First-principles data

Task: estimate the HSE result for Au2BaO2 (No. 141).
Answer: calculated minimum direct band gap 2.624 eV

Task: estimate the r²SCAN result for AgTiB (No. 63) (-2.4% isotropic strain within the (100) plane).
Answer: unit-cell parameter a 3.417 angstrom, b-axis length 14.42 angstrom, cell length c 2.986 angstrom, crystal density 7.518 g/cm3, mean nearest-neighbour distance 2.158 angstrom and shortest B–X distance (X in the first shell) 1.727 angstrom

Task: estimate the r²SCAN result for Ag2HgGeTe4 (I-4) (+0.75% biaxial strain in the (001) plane).
Answer: strain along the (001) plane normal -1.066 %

Q: What does PET-MAD-S 1.6 (machine-learned potential) give for Ca3Sn2PbSe6 (C2/m)?
A: The formation enthalpy is -1.40 eV per atom.

Q: What does BEEF-vdW give for Au2NbCd (No. 123) (remark: without LO-TO splitting)?
A: The highest Γ-point phonon frequency is 178 1/cm.

Task: estimate the HSE result for Ag2O3 (Fdd2) (+1.5% uniaxial strain along [001]).
Answer: longest Ag–X distance (X = first-shell neighbor) 2.043 angstrom and ⟨ε_⊥⟩ -0.390 %

Q: What does rVV10 give for S (No. 63) (4 GPa) (remark: without LO-TO splitting)?
A: The highest Γ-point phonon frequency is 710 1/cm.
Experimentally, S (Fddd) at ambient pressure has a highest zone-centre phonon of 476.8 cm⁻¹ (vibrational spectroscopy below 20 K).

Q: What does OFR2 give for CuY2Mg (No. 123) (same cell size and shape as MgY2Ag)?
A: The calculated VBM–CBM gap is 0.00 eV.

Task: estimate the WC result for Zr2WSi2 (P4/mbm).
Answer: N(E) within ~0.2 eV of E_F 0.344 states/eV per atom

Task: estimate the HSE12 result for MgGa (Cmmm).
Answer: calculated VBM–CBM gap 0.00 eV

Q: What does r²SCAN+rVV10 give for PtCo4 (No. 71)?
A: The formation enthalpy is -0.05 eV per atom.

Q: What does GGA-PBEsol give for VHf3N4 (No. 187)?
A: The formation enthalpy is -1.58 eV per atom.